Calculated properties

PBEsol gives rhombohedral ZnO (zinc(II) oxide) [R3m, No. 160] (remark: without LO-TO splitting) an ω_max(Γ) of 541 cm⁻¹. As measured, ZnO (P63mc) has a highest zone-centre phonon of 552 cm⁻¹ (the silent B1 mode, at 10 K, by inelastic neutron scattering, on a single crystal).
PBEsol gives Pt7Ga [Fm-3m] (remark: without LO-TO splitting) an ω_max(Γ) of 209 cm⁻¹.
PBEsol predicts that Mo3N [P6322] (remark: without LO-TO splitting) has an ω_max(Γ) of 616 cm⁻¹.
LDA+SOC gives tetragonal H4PtSr2 [I4/mmm, No. 139] (biaxially strained by -2% in the (001) plane) (remark: without LO-TO splitting) an ω_max(Γ) of 2000 cm⁻¹.
SevenNet-0+D3(BJ) (machine-learned potential) predicts that hexagonal gallium(II) sulfide (+3% [11-20] uniaxial strain) (remark: without LO-TO splitting) has an ω_max(Γ) of 326 cm⁻¹. Experiment gives unstrained GaS (β, P63/mmc) a highest zone-centre phonon of 359.9 cm⁻¹ (298 K, A1g mode, Raman).
SevenNet-l3i5 (machine-learned potential) gives orthorhombic Pt3Sc2Ta [Immm, No. 71] (remark: without LO-TO splitting) an ω_max(Γ) of 204 cm⁻¹.
PET-MAD-S 1.6 (machine-learned potential) predicts that monoclinic Hg4MgSe4Te2Zn [Cm, No. 8] (pressure: 8 GPa) (remark: without LO-TO splitting) has an ω_max(Γ) of 358 cm⁻¹.
EAM (force field) gives NiAgCu2 [P2/m] (remark: without LO-TO splitting) an ω_max(Γ) of 252 cm⁻¹.
PET-OMat-S (machine-learned potential) gives chalcopyrite copper gallium selenide [I-42d, No. 122] (remark: without LO-TO splitting) an ω_max(Γ) of 230 cm⁻¹. Experiment gives it a highest zone-centre phonon of 273 cm⁻¹ (chalcopyrite, single crystal, E mode, Raman).
PBEsol gives orthorhombic Al4As4GaP [Imm2, No. 44] (pressure: 6 GPa) (remark: without LO-TO splitting) an ω_max(Γ) of 464 cm⁻¹.
PBEsol predicts that orthorhombic Ni2W [Immm, No. 71] (remark: without LO-TO splitting) has an ω_max(Γ) of 268 cm⁻¹.
r²SCAN gives trigonal Ga3In3N4Sb2 [P3m1, No. 156] (remark: without LO-TO splitting) an ω_max(Γ) of 681 cm⁻¹.
HSE06 gives tetragonal ordered AlSb0.5As0.5 [P4/mmm, No. 123] (+1.2% [110] uniaxial strain) (remark: without LO-TO splitting) an ω_max(Γ) of 264 cm⁻¹.
r²SCAN gives cubic CaF6NaRb2 [Fm-3m, No. 225] (pressure: 9 GPa) (remark: without LO-TO splitting) an ω_max(Γ) of 536 cm⁻¹.
PET-OMat-S (machine-learned potential) gives tetragonal CuNa2PS4 [I-42m, No. 121] (remark: without LO-TO splitting) an ω_max(Γ) of 503 cm⁻¹.
LDA predicts that cubic BiLaNi [F-43m, No. 216] (+3.6% shear deformation between [001] and [110]) (remark: without LO-TO splitting) has an ω_max(Γ) of 151 cm⁻¹.